rhombohedral ScBi2InO6 [R3, No. 146], point defect Pb_Bi (site 2 of 2), substitution level 1/8 by HSE06 -> calculated largest Eg near the Fermi energy 2.590 eV, calculated ε(lowest unoccupied) − ε(highest occupied) 1.131 eV, total magnetic moment per cell 1 μ_B, highest spin magnetic moment among all atomic sites 0.199 μ_B
LiFeC2O6 [R-3], F substituting for O, 1 in 24 by DD-PBE0 (remark: not the ground state) -> calculated largest Eg near the Fermi energy 1.863 eV, calculated ε(lowest unoccupied) − ε(highest occupied) 0.863 eV, total magnetic moment per cell 19 μ_B, highest spin magnetic moment among all atomic sites 4.196 μ_B
tetragonal Cs2SeF2Cl4 [I4/mmm, No. 139] by HSE06 -> calculated largest Eg near the Fermi energy 3.391 eV, calculated ε(lowest unoccupied) − ε(highest occupied) 3.391 eV
tetragonal perovskite BaTiO3, point defect Mg_Ti, Mg doping level: 12.5% by r2SCAN -> calculated largest Eg near the Fermi energy 2.522 eV, calculated ε(lowest unoccupied) − ε(highest occupied) 0.000 eV; vs expt.: undoped BaTiO3 (P4mm): band gap 3.05 eV (approximate value)
trigonal SbS [P-3m1, No. 164], neutral point defect S_Sb (site 3 of 3), supercell of 36 atoms by HSE06 -> calculated largest Eg near the Fermi energy 0.339 eV, calculated ε(lowest unoccupied) − ε(highest occupied) 0.000 eV
orthorhombic ordered Cd0.25Zn0.75O [Pmn21, No. 31], point defect Se_O (site 1 of 3), substitution level 1/16 by HSE06 -> calculated largest Eg near the Fermi energy 1.861 eV, calculated ε(lowest unoccupied) − ε(highest occupied) 1.861 eV; vs expt.: Cd0.25Zn0.75O (alloy, P63mc): band gap 2.46 eV (film, near-band-edge luminescence)
tetragonal Rb2PdBr4Cl2 [I4/mmm, No. 139], neutral point defect Va_Cl, supercell of 36 atoms by HSE06 -> calculated largest Eg near the Fermi energy 1.241 eV, calculated ε(lowest unoccupied) − ε(highest occupied) 1.241 eV, total magnetic moment per cell 1 μ_B, highest spin magnetic moment among all atomic sites 0.515 μ_B
ZnAl2Se3Te [P1] by RS-DDH -> calculated largest Eg near the Fermi energy 2.931 eV, calculated ε(lowest unoccupied) − ε(highest occupied) 2.931 eV
rhombohedral In2Ga2Al3P7 [R3m, No. 160], neutral point defect Va_In (site 1 of 2), supercell of 42 atoms by PBEsol+D3(BJ) (remark: doubtful: the moment doesn't fit the electron count, so bands are partly filled on this k-mesh) -> calculated largest Eg near the Fermi energy 0.326 eV, calculated ε(lowest unoccupied) − ε(highest occupied) 0.000 eV
TeAsI [C2/m], P substituting for As, 1 in 12 by LDA -> calculated largest Eg near the Fermi energy 0.433 eV, calculated ε(lowest unoccupied) − ε(highest occupied) 0.433 eV
monoclinic ordered Mg0.375Cd0.625Se [Pm, No. 6], point defect As_Se (site 6 of 6), substitution level 1/16 by HSE06 (remark: doubtful) -> calculated largest Eg near the Fermi energy 1.051 eV
MnTe2S6 [C2/m], neutral F interstitial, 27-atom cell by HSE06 -> calculated largest Eg near the Fermi energy 0.538 eV, calculated ε(lowest unoccupied) − ε(highest occupied) 0.538 eV, total magnetic moment per cell 10 μ_B, highest spin magnetic moment among all atomic sites 3.876 μ_B
monoclinic SrMoO4 [C2/c, No. 15], point defect Te_Mo, substitution level 1/4 by HSE06 -> calculated largest Eg near the Fermi energy 5.254 eV, calculated ε(lowest unoccupied) − ε(highest occupied) 5.254 eV
LaAuO3 [P21/m] by PBEsol -> calculated largest Eg near the Fermi energy 1.681 eV, calculated ε(lowest unoccupied) − ε(highest occupied) 1.681 eV
orthorhombic Zr6O11 [Pmm2, No. 25], point defect Nb_Zr (site 3 of 6), Nb doping level: 16.7% by CAM-B3LYP (remark: doubtful) -> calculated largest Eg near the Fermi energy 3.159 eV
trigonal MgZn5S5Se [P3m1, No. 156], neutral point defect Va_S (site 1 of 5), supercell of 36 atoms by HSE06 -> calculated largest Eg near the Fermi energy 2.675 eV, calculated ε(lowest unoccupied) − ε(highest occupied) 2.675 eV
MgZn3Sn2SO7 [Cm], close pair by HSE06 (remark: doubtful: the cells may differ in a second way, such as a distortion that only some of them made, so their differences needn't come from the stated change) -> calculated largest Eg near the Fermi energy 2.529 eV, calculated ε(lowest unoccupied) − ε(highest occupied) 2.529 eV
wurtzite MgSe [P63mc, No. 186], point defect Hf_Mg, substitution level 1/24 by AM05 (remark: doubtful: the moment doesn't fit the electron count, so bands are partly filled on this k-mesh) -> calculated largest Eg near the Fermi energy 2.613 eV, calculated ε(lowest unoccupied) − ε(highest occupied) 0.000 eV; vs expt.: undoped MgSe (zinc blende, F-43m): band gap 4.05 eV (300 K)
orthorhombic Ta2O5 [Cmmm, No. 65], point defect Na_Ta, substitution level 1/8 by r2SCAN -> calculated largest Eg near the Fermi energy 1.464 eV; vs expt.: undoped Ta2O5 (phase not stated): band gap 4.2 eV (300 K)
trigonal In3Se2S [P3m1, No. 156], point defect P_Se (site 1 of 4), substitution level 1/12 by HSE06+D3(BJ) -> calculated largest Eg near the Fermi energy 0.765 eV, calculated ε(lowest unoccupied) − ε(highest occupied) 0.103 eV, total magnetic moment per cell 1 μ_B, highest spin magnetic moment among all atomic sites 0.323 μ_B
LaTaO4 [Cmc21], Nb substituting for La, 1 in 4 by B3PW91 -> calculated largest Eg near the Fermi energy 3.671 eV, calculated ε(lowest unoccupied) − ε(highest occupied) 0.000 eV, total magnetic moment per cell 1.999 μ_B, highest spin magnetic moment among all atomic sites 1.019 μ_B
HfZrS2Te2, neutral Hf-on-Te antisite (next to 1 Hf and 2 Zr) in a sheet, 36-atom cell by HSE06 -> calculated largest Eg near the Fermi energy 0.351 eV, calculated ε(lowest unoccupied) − ε(highest occupied) 0.235 eV
orthorhombic CsHg2InTe4 [I222, No. 23], neutral point defect Hg_i, supercell of 32 atoms by HSE06 -> calculated largest Eg near the Fermi energy 2.233 eV, calculated ε(lowest unoccupied) − ε(highest occupied) 2.233 eV
rhombohedral Sc3IrO6 [R-3, No. 148] by HSE06 -> calculated largest Eg near the Fermi energy 3.879 eV, calculated ε(lowest unoccupied) − ε(highest occupied) 3.879 eV